{"formula": "B2NP", "sg": "No. 122", "case": "(001) biaxial strain, ε = -1.2%", "xc": "PBEsol", "cell volume per atom [Å^3/atom]": 8}
{"formula": "LuCo2 intermetallic", "sg": "No. 141", "xc": "MACE-MPA-0 (machine-learned potential)", "cell volume per atom [Å^3/atom]": 15, "experiment": "LuCo2 (Fd-3m): volume 15.06 Å³/atom (diffraction)"}
{"formula": "MgIn2Se3S", "sg": "No. 1", "xc": "LDA", "cell volume per atom [Å^3/atom]": 26}
{"formula": "ordered CsPbBr1.5Cl1.5", "sg": "No. 8", "xc": "LDA", "remark": "doubtful: it relaxed to a cell whose proportions differ from the given one's by over 8%", "cell volume per atom [Å^3/atom]": 33}
{"formula": "Ba2Bi2O5 (barium bismuth oxide)", "sg": "No. 14", "xc": "MACE-MPA-0+D3(BJ) (machine-learned potential)", "cell volume per atom [Å^3/atom]": 19}
{"formula": "Ta8MnMo intermetallic", "sg": "No. 2", "xc": "HSE06", "cell volume per atom [Å^3/atom]": 17}
{"formula": "Au2ZnSiS2Se2", "sg": "No. 5", "xc": "PBEsol+U", "cell volume per atom [Å^3/atom]": 21}
{"formula": "Cu2Bi2O2SSe", "sg": "P4mm", "case": "-1.2% uniaxial strain along [001]", "xc": "PBEsol+D3(BJ)", "cell volume per atom [Å^3/atom]": 16}
{"formula": "ordered Cd0.5Hg0.5S0.25Se0.25Te0.5", "sg": "No. 35", "xc": "PET-OMAD-S (machine-learned potential)", "cell volume per atom [Å^3/atom]": 30}
{"formula": "GeSi3", "sg": "Pmmn", "xc": "HSE06", "cell volume per atom [Å^3/atom]": 21}
{"formula": "Sc2ZrN (scandium zirconium nitride)", "sg": "No. 71", "xc": "PBEsol", "cell volume per atom [Å^3/atom]": 18}
{"formula": "ZnCd3Te4", "sg": "R3m", "xc": "PET-OMAD-S+D3(BJ) (machine-learned potential)", "cell volume per atom [Å^3/atom]": 31}
{"formula": "Cd2Hg4STe5", "sg": "No. 156", "xc": "Stillinger-Weber (force field)", "cell volume per atom [Å^3/atom]": 32}
{"formula": "Ta2WGe6 (tantalum tungsten germanide)", "sg": "No. 21", "xc": "HISS", "cell volume per atom [Å^3/atom]": 15}
{"formula": "HfCrSi2C4", "sg": "No. 156", "xc": "vdW-DF-cx", "cell volume per atom [Å^3/atom]": 12}
{"formula": "indium sesquioxide", "sg": "No. 12", "xc": "PET-OMat-S (machine-learned potential)", "cell volume per atom [Å^3/atom]": 13, "experiment": "In2O3 (R-3c): volume 12.61 Å³/atom (diffraction)"}